Calculated properties

When trigonal Hg2Mg4SeTe5 (space group P3m1, no. 156) is calculated with evGW@r2SCAN, the computed smallest direct gap is 0.871 eV.
We ran r2SCAN on cubic In2Si2O7 (space group Fd-3m, no. 227) and found that its computed smallest direct gap is 3.161 eV.
When triclinic Ba2Te2SeS (space group P1, no. 1) (+2.4% biaxial strain in the (001) plane, other dimensions held) is calculated with PBEsol, the computed smallest direct gap is 0.533 eV.
When unstrained Sb2SeTe2 (R-3m) is measured, the band gap is 0.34 eV (296 K, optical transmission). When tetradymite-type Sb2SeTe2 (space group R-3m, no. 166) (+6.75% shear strain between [1-100] and [0001]) is calculated with r2SCAN+D3(BJ), the computed smallest direct gap is 0.165 eV.
We ran HSE06 on RbK3Se2 (space group P-4m2) and found that its computed smallest direct gap is 2.918 eV.
When orthorhombic InCuHfSe3 (space group Cmcm, no. 63) is calculated with HSE06, the computed smallest direct gap is 0.714 eV and the hole mass (harmonic mean over directions) is 0.229 m_e.
We ran TPSSh on monoclinic B4NP2As (space group Cm, no. 8) and found that its computed smallest direct gap is 1.534 eV.
We ran LAK on tetragonal Mg2SeTe (space group P4/mmm, no. 123) and found that its computed smallest direct gap is 1.552 eV.
When triclinic C2BrNO (space group P-1, no. 2) is calculated with r2SCAN+D3(BJ), the computed smallest direct gap is 3.244 eV.
We ran r2SCAN on CsAgPo (space group P4/nmm) (+3% biaxial strain in the (001) plane) and found that its computed smallest direct gap is 0.890 eV.
We ran r2SCAN on orthorhombic Ga6P3As2Sb (space group Pmm2, no. 25) and found that its computed smallest direct gap is 1.008 eV.
We ran RS-DDH on rhombohedral Pb2Ge2STe3 (space group R3m, no. 160) (+3.6% biaxial strain in the (0001) plane) and found that its computed smallest direct gap is 0.994 eV.
When ScAgS2 (space group P3m1) is calculated with HSE06, the computed smallest direct gap is 3.104 eV.
We ran r2SCANh on hexagonal KYPo2 (space group P63/mmc, no. 194) and found that its computed smallest direct gap is 2.715 eV.
We ran r2SCAN+D3(BJ)-ATM on trigonal MgCd2Zn3Se6 (space group P3m1, no. 156) (on the lattice of MgCd2Zn3S6) and found that its computed smallest direct gap is 1.660 eV.
When trigonal Ga2AlAs3 (space group P3m1, no. 156) is calculated with r2SCAN0, the computed smallest direct gap is 2.549 eV.
We ran PBEsol on cubic LaAlBr6 (space group Fm-3m, no. 225) and found that its computed smallest direct gap is 2.413 eV.
We ran MS2 on tetragonal TiSi3C4 (space group P-4m2, no. 115) (at 4 GPa) and found that its computed smallest direct gap is 1.600 eV.
We ran revTPSS on monoclinic LaYO4 (space group Cm, no. 8) (on the lattice of LuYO4) and found that its computed smallest direct gap is 4.081 eV.
We ran DSH on cubic LiTiRhSi (space group F-43m, no. 216) and found that its computed smallest direct gap is 2.217 eV.
In experiments on unstrained Sr3V2O8 (rhombohedral, R-3m), the optical gap is 3.85 eV (fundamental absorption boundary, optical absorption). When rhombohedral Sr3V2O8 (space group R-3m, no. 166) (+3% biaxial strain in the (10-10) plane) is calculated with r2SCAN, the computed smallest direct gap is 4.197 eV.
We ran DD-r2SCANH on orthorhombic PbZn2Te3 (space group Imm2, no. 44) (on the lattice of HgZn2Te3) and found that its computed smallest direct gap is 2.289 eV.
When triclinic SnGe7Si4 (space group P1, no. 1) is calculated with HSE06, the computed smallest direct gap is 0.964 eV.
We ran HISS+SOC on tetragonal BeAuVO4 (space group I-4, no. 82) and found that its computed smallest direct gap is 2.703 eV.
When monoclinic In2Ti2O7 (space group C2/m, no. 12) (-1% biaxial strain in the (001) plane) is calculated with CAM-B3LYP+SOC, the computed smallest direct gap is 8.021 eV, the energy relative to the unstrained cell is 1.991 meV/atom and the mean in-plane stress, positive in tension is -2.349 GPa.
When MgZn3Se3Te (space group P3m1) is calculated with PBEsol, the computed smallest direct gap is 0.545 eV.
We ran HSE06 on trigonal Sn2PtSe6 (space group P-31m, no. 162) (-0.75% biaxial strain in the (0001) plane) and found that its computed smallest direct gap is 1.748 eV.
When trigonal GaAl3AsSb3 (space group P3m1, no. 156) (+2.4% uniaxial strain along [0001]) is calculated with revM06, the computed smallest direct gap is 1.630 eV, the energy relative to the unstrained cell is 4.456 meV/atom and the uniaxial stress, positive in tension is 2.517 GPa.
When triclinic Cs3KH4O4 (space group P1, no. 1) is calculated with HSE12s, the computed smallest direct gap is 5.540 eV.
We ran DD-r2SCANH on orthorhombic Pb2HfOS3 (space group Immm, no. 71) and found that its computed smallest direct gap is 2.020 eV.
Measurements on unstrained BeO (P63mc) find a band gap of 10.5 eV. When wurtzite BeO (space group P63mc) (-1% biaxial strain in the (10-10) plane) is calculated with HSE06, the computed smallest direct gap is 9.740 eV.
When trigonal Hf2SnS2Se4 (space group P3m1, no. 156) (+1% uniaxial strain along [11-20]) is calculated with r2SCAN+D3(BJ), the computed smallest direct gap is 1.643 eV.